With vdW-DF-cx, we obtain for cobalt triantimonide skutterudite a unit-cell parameter a of 9.016 Å. Experiment gives it a = 9.034 Å (skutterudite, powder X-ray diffraction reference card). Calculations on B1 rubidium hydride with vdW-DF3-opt2 yield a unit-cell parameter a of 5.930 Å. In experiments on it, a = 6.037 Å (X-ray diffraction). With revPBE, we obtain for MnP-type PtGe (space group Pnma) a unit-cell parameter a of 5.857 Å, a unit-cell parameter b of 3.766 Å and a cell parameter along the c axis of 6.207 Å. Measurements on it find a = 5.719, b = 3.697, c = 6.084 Å (diffraction, on the paper's own axes). With r2SCAN0, we obtain for hexagonal perovskite Ta4Ba5O15 a unit-cell parameter a of 5.772 Å and a cell parameter along the c axis of 11.801 Å. Experimentally, it has a = 5.79, c = 11.802 Å (powder XRD). Calculations on α-anhydrous borax with r2SCAN+D3 yield a unit-cell parameter a of 6.481 Å, a unit-cell parameter b of 8.540 Å, a cell parameter along the c axis of 10.385 Å, a unit cell angle ∠(b, c) of 93.27 degrees, a ∠(a, c) of 94.95 degrees and a unit-cell parameter γ of 90.47 degrees. With SCAN, we obtain for SnSr2S3F2 (space group Pnma) a unit-cell parameter a of 5.936 Å, a unit-cell parameter b of 18.824 Å and a cell parameter along the c axis of 5.934 Å. Experiment gives it a = 5.936, b = 18.842, c = 5.949 Å (diffraction, on the paper's own axes). With DFT-PBEsol, we obtain for Cs2HfF6 (space group P-3m1) a unit-cell parameter a of 6.340 Å and a cell parameter along the c axis of 5.000 Å. In experiments on it, a = 6.39, c = 5 Å (hexagonal, powder, X-ray diffraction card). With MS2, we obtain for antifluorite lithium telluride (space group Fm-3m) a unit-cell parameter a of 6.458 Å. Measurements on it find a = 6.51 Å (cF12). With vdW-DF3-opt2, we obtain for spinel CdIn2O4 (space group Fd-3m) a unit-cell parameter a of 9.236 Å. When CdIn2O4 (Fd-3m) is measured, a = 9.115 Å (spinel). With DFT-r2SCAN, we obtain for PbVO5SeF (space group Pbca) a unit-cell parameter a of 8.163 Å and a unit-cell parameter b of 12.968 Å. When it is measured, a = 8.147, b = 13.026, c = 9.812 Å (293 K, diffraction, on the paper's own axes). With revPBE, we obtain for baryte (barium sulfate) a unit-cell parameter a of 9.104 Å, a unit-cell parameter b of 5.657 Å and a cell parameter along the c axis of 7.364 Å. When it is measured, a = 8.884, b = 5.457, c = 7.157 Å (diffraction, on the paper's own axes). With MS2, we obtain for NaCl-type dysprosium arsenide a unit-cell parameter a of 5.756 Å. Measurements on it find a = 5.78 Å (diffraction).